{"formula": "Mo2CrN", "sg": "P63/mmc", "xc": "optPBE-vdW", "magnetization M [μB/atom]": 0.59}
{"formula": "rhombohedral Sc2TiInO6", "sg": "No. 146", "case": "at 4 GPa", "xc": "DFT (r2SCAN)", "dilatation ΔV/V [%]": -2.039}
{"formula": "cubic Fr2PdF6", "sg": "No. 225", "xc": "PET-MAD-S 1.6 (machine-learned potential)", "enthalpy of formation [eV per atom]": -2.40}
{"formula": "CsRb3Cd4O2Te4", "sg": "P1", "xc": "GW (G0W0 from r2SCAN)", "theoretical lowest direct band-gap energy E_dir [eV]": 2.563}
{"formula": "monoclinic LiLu2OsO6", "sg": "No. 14", "case": "on the lattice of LiLa2OsO6", "xc": "DFT-PBEsol", "remark": "doubtful: the gap is so narrow that the bands may be inverted", "m_e* [m_e]": 1.99}
{"formula": "BaRh3Ni2", "sg": "P6/mmm", "xc": "DFT (r2SCAN)", "remark": "without LO-TO splitting", "highest Γ-point phonon frequency [cm⁻¹]": 260}
{"formula": "tetragonal HgCu4S5", "sg": "No. 82", "xc": "DFT (r2SCAN)", "theoretical density [g/cc]": 5.471, "average nearest-neighbor distance ⟨d_NN⟩ [angstrom]": 2.267, "lattice constant a [angstrom]": 8.349, "lattice parameter c [angstrom]": 5.356, "mean distance d_avg of the 4 nearest atoms from the Cu site [angstrom]": 2.245}
{"formula": "ScBi3Sb2Te9", "sg": "P3m1", "xc": "DFT (r2SCAN)", "remark": "doubtful: it includes the strain energy of another functional's geometry", "enthalpy of formation [eV per atom]": -0.40}
{"formula": "BaPbBr", "sg": "R-3m", "xc": "SevenNet-0+D3(BJ) (machine-learned potential)", "bulk modulus B_0 [GPa]": 27}
{"formula": "ilmenite-type zinc metasilicate", "case": "+1.2% uniaxial strain along [0001]", "xc": "DFT-PBEsol", "strain energy [meV per atom]": 0.983, "σ (uniaxial, tension positive) [GPa]": 3.256}
{"formula": "SrSi4O9", "sg": "P-6c2", "xc": "hybrid DFT (HSE06)", "theoretical lowest direct band-gap energy E_dir [eV]": 6.595}
{"formula": "tetragonal TbSF", "sg": "No. 129", "xc": "SevenNet-0 (machine-learned potential)", "enthalpy of formation [eV per atom]": -3.01}
{"formula": "orthorhombic PtNO2F6", "sg": "No. 65", "case": "-0.8% uniaxial strain along [010]", "xc": "rev-vdW-DF2", "average DOS within approximately ±0.2 eV of the Fermi level [states/eV per atom]": 0.707, "degree of spin polarisation around E_F [%]": -71.46, "highest spin moment of any atom [μB]": 0.454, "strain energy [meV per atom]": 0.187, "σ (uniaxial, tension positive) [GPa]": -0.288}
{"formula": "hexagonal MoPd5", "sg": "No. 189", "xc": "DFT-PBEsol", "single-crystal elastic constant C33 [GPa]": 398.6, "single-crystal elastic constant C44 [GPa]": 40.42, "VRH Poisson's ratio": 0.370, "longitudinal wave velocity of the polycrystalline aggregate [km s⁻¹]": 5.149, "speed of sound (shear waves, polycrystal) [km s⁻¹]": 2.337, "θ_D^el [K]": 321.5}
{"formula": "beta-manganese monoboride", "case": "+0.75% biaxial strain in the (010) plane", "xc": "DFT (LDA)", "average DOS within approximately ±0.2 eV of the Fermi level [states/eV per atom]": 0.757, "degree of spin polarisation around E_F [%]": 36.36, "highest spin moment of any atom [μB]": 1.769}
{"formula": "rhombohedral In3Al2P3As2", "sg": "No. 160", "xc": "DFT-PBEsol", "enthalpy of formation [eV per atom]": -0.30}
{"formula": "tetragonal Ba2CaTcO6", "sg": "No. 87", "xc": "PET-OMat-S (machine-learned potential)", "lowest optical phonon frequency at Γ (imaginary shown as negative) [cm⁻¹]": 32.57}
{"formula": "tetragonal AgSb2PSe2", "sg": "No. 119", "xc": "sX-LDA", "theoretical E_g [eV]": 0.00}
{"formula": "triclinic ZrTiSi4", "sg": "No. 2", "xc": "vdW-DF3-opt2", "average DOS within approximately ±0.4 eV of the Fermi level [states/eV per atom]": 0.297}
{"formula": "MgHg2Zn2Te5", "sg": "C2221", "xc": "hybrid DFT (HSE06)", "theoretical E_g [eV]": 1.16}
{"formula": "rhombohedral Be4CdSe2Te3", "sg": "No. 160", "xc": "DFT (r2SCAN)", "m_h* (harmonic average over directions) [m_e]": 0.340}
{"formula": "MgGeN2", "sg": "R-3m", "case": "+0.5% uniaxial strain along [1-100]", "xc": "hybrid DFT (HSE06)", "theoretical E_g [eV]": 3.82, "experimental value": "MgGeN2 (Pna21): band gap = 4.28 eV (film, optical transmittance)"}
{"formula": "cubic SrPbGe2O6", "sg": "No. 225", "case": "+1.5% uniaxial strain along [111], other dimensions held", "xc": "hybrid DFT (HSE06)", "theoretical lowest direct band-gap energy E_dir [eV]": 1.669, "strain energy [meV per atom]": 2.813, "σ (uniaxial, tension positive) [GPa]": 5.800}
{"formula": "cubic Na3P (sodium phosphide)", "sg": "No. 221", "xc": "DFT-PBEsol", "single-crystal elastic constant C44 [GPa]": 2.45, "VRH Poisson's ratio": 0.297, "longitudinal wave velocity of the polycrystalline aggregate [km s⁻¹]": 4.737, "speed of sound (shear waves, polycrystal) [km s⁻¹]": 2.545, "θ_D^el [K]": 245.9}